With PET-OMat-S (machine-learned potential), we obtain for Cu2ZnSnSSe3 (Cm) (+2% biaxial strain in the (001) plane) an atomic volume of 23 Å3/atom.
With DFT-LDA, we obtain for EuRu4P12 (Im-3) an atomic volume of 15 Å3/atom.
Calculations on BiInAu4 (R3, #146) with DFT (PBEsol) yield an atomic volume of 20 Å3/atom.
Calculations on ZrHfMgBaO6 (Pmmm, #47) with DFT (PBEsol) yield an atomic volume of 14 Å3/atom.
Calculations on In5PAs4 (R3m, #160) with DFT (PBEsol) yield an atomic volume of 28 Å3/atom.
With DFT (PBEsol), we obtain for MgAs2O6 (P-421m) an atomic volume of 10 Å3/atom.
With r²SCAN+D3(BJ), we obtain for WNbS4 (Cm, #8) an atomic volume of 18 Å3/atom.
With PET-OMat-S (machine-learned potential), we obtain for Hf2ZrGe2O10 (R3m) an atomic volume of 10 Å3/atom.
With DFT (PBEsol), we obtain for PbMg2 (Fm-3m, #225) (-3% strain applied along the [001] axis) an atomic volume of 26 Å3/atom. As measured, unstrained PbMg2 (Fm-3m) has a volume of 26.38 Å³/atom (293 K, diffraction).
Calculations on BSb (Pm-3m, #221) with DFT (PBEsol) yield an atomic volume of 16 Å3/atom.
Calculations on Nb4AsP3 (C2) (-2% biaxial strain in the (010) plane) with PET-MAD-S 1.6 (machine-learned potential) yield an atomic volume of 16 Å3/atom.
Calculations on Fe2LaCaO6 (Fm-3m, #225) with DFT (PBE) yield an atomic volume of 11 Å3/atom. Experimentally, Fe2LaCaO6 (P-1) has a volume of 12.11 Å³/atom (diffraction).
Calculations on PrNi2B2C (I4/mmm) (+2.4% biaxial strain in the (110) plane) with DFT (PBEsol) yield an atomic volume of 11 Å3/atom.
With DFT-LDA, we obtain for In4GaAlP6 (Cm) an atomic volume of 23 Å3/atom.
Calculations on Nb6As5P (C2) (+2% biaxial strain in the (001) plane) with PET-OMAD-S (machine-learned potential) yield an atomic volume of 17 Å3/atom.
Calculations on HfTe2 (P-3m1, #164) with PBE+D3(BJ) (remark: doubtful) yield an atomic volume of 28 Å3/atom.